Computed values

Task: estimate the PBE+U result for Eu2Fe15Ga2B3 (R-3m).
Answer: magnetization M 0.7 μ_B/atom

Task: estimate the GGA-PBE result for a sheet of SbP (remark: doubtful).
Answer: electron affinity (EA) 3.8 eV

Task: estimate the DFT-LDA result for monoclinic NaOH (P21/m) (uniaxial strain ε = -0.8% along [001]).
Answer: calculated electronic band gap 2.6 eV

Q: What does MACE-MPA-0+D3(BJ) (machine-learned potential) give for HfZrTi2O8 (Pm)?
A: The formation energy per atom is -3.4 eV per atom.

Q: What does PET-OMat-S (machine-learned potential) give for TaW6Mo (R-3m) (applied [0001]–[1-100] shear of +6.75%)?
A: The energy relative to the unstrained structure is 30.76 meV/atom and the σ_shear is 8.901 GPa.

Task: estimate the GGA-PBE result for an isolated sheet of C (+1.6% equibiaxial in-plane strain).
Answer: lowest optical phonon frequency at Γ (imaginary shown as negative) 870.2 cm^-1

Task: estimate the GGA-PBEsol result for rock-salt SrSe (under biaxial strain of +2% in the (001) plane).
Answer: cell volume per atom 31 Å³ per atom
In the lab, unstrained SrSe (Fm-3m) shows a volume of 30.23 Å³/atom (diffraction).

Q: What does SevenNet-l3i5 (machine-learned potential) give for InN?
A: The polycrystalline shear modulus in the Voigt-Reuss-Hill approximation is 50.50 GPa, the aggregate Young's modulus Y (VRH) is 133.7 GPa, the c11 is 197.1 GPa, the c12 is 99.00 GPa, the c13 is 82.71 GPa and the c33 is 214.9 GPa.
When it is measured, the C12 is 104 GPa (wurtzite, 300 K). When InN (P63mc) is measured, the C11 is 225 GPa (film, grazing-incidence inelastic x-ray scattering), the C13 is 108 GPa (film, grazing-incidence inelastic x-ray scattering) and the C33 is 265 GPa (film, grazing-incidence inelastic x-ray scattering).

Q: What does SevenNet-l3i5 (machine-learned potential) give for LaWSb3 (Pbcm)?
A: The cell volume per atom is 26 Å³ per atom.

Task: estimate the r2SCAN meta-GGA result for Pb4SnS3Se2 (I4mm) (uniaxial strain ε = +1% along [100]).
Answer: cell volume per atom 28 Å³ per atom

Task: estimate the GGA-PBEsol result for Mn2Co3Ni3 (P-4m2) (uniaxial strain ε = -1% along [001]).
Answer: calculated electronic band gap 0.0 eV

Task: estimate the r²SCAN+rVV10 result for GaS (P63mc).
Answer: electron effective mass m* 0.48 m0

Task: estimate the rev-vdW-DF2 result for Cr2OSeI2 (Pmm2).
Answer: magnetization M 1.0 μ_B/atom

Task: estimate the SevenNet-0 (machine-learned potential) result for ScLuAl2O6 (Pmma).
Answer: cell volume per atom 10 Å³ per atom

Task: estimate the GGA-PBE result for TiTa2Nb2N5 (C2/m) (under biaxial strain of +1% in the (010) plane).
Answer: density of states within about 0.2 eV of the Fermi energy 0.353 states/eV per atom

Task: estimate the GGA-PBEsol result for SiSn (P63mc) (uniaxial strain ε = +2% along [1-100]).
Answer: lowest optical phonon frequency at Γ (imaginary shown as negative) 43.07 cm^-1

Task: estimate the PET-OMat-S (machine-learned potential) result for Hf5C2N3 (I4/mmm).
Answer: cell volume per atom 12 Å³ per atom

Q: What does GGA-PBE give for MoGeSi (I4mm) (+2% biaxial strain in (001), no Poisson relaxation)?
A: The energy relative to the unstrained structure is 15.35 meV/atom and the direction-averaged in-plane stress σip (positive for tension) is 8.138 GPa.

Task: estimate the PBE+D3(BJ) result for ZrTe2 (Cmce).
Answer: a 3.892 Å, b lattice parameter 6.694 Å, unit-cell edge length c 13.58 Å, crystal density 6.501 g/cc, mean nearest-neighbour distance 2.888 Å and d_min(Zr–any atom) 2.888 Å
In experiments on ZrTe2 (P-3m1), the density is 6.38 g/cm³.

Task: estimate the GGA-PBEsol result for Ba2SnPbO6 (Fm-3m) (+1.6% biaxial strain in (110), no Poisson relaxation).
Answer: energy relative to the unstrained structure 6.777 meV/atom and direction-averaged in-plane stress σip (positive for tension) 4.644 GPa

Task: estimate the PET-OMat-S (machine-learned potential) result for PtNi3GeSi3 (Pm).
Answer: cell volume per atom 13 Å³ per atom

Task: estimate the GGA-PBE result for cubic GeSe.
Answer: cell volume per atom 23 Å³ per atom
Experiment gives GeSe (Pnma) a volume of 22.57 Å³/atom (diffraction).

Task: estimate the r2SCAN meta-GGA result for Ga2PAs (Pmn21).
Answer: cell volume per atom 21 Å³ per atom

Task: estimate the optB88-vdW result for ZrSSe (P-3m1).
Answer: cell volume per atom 24 Å³ per atom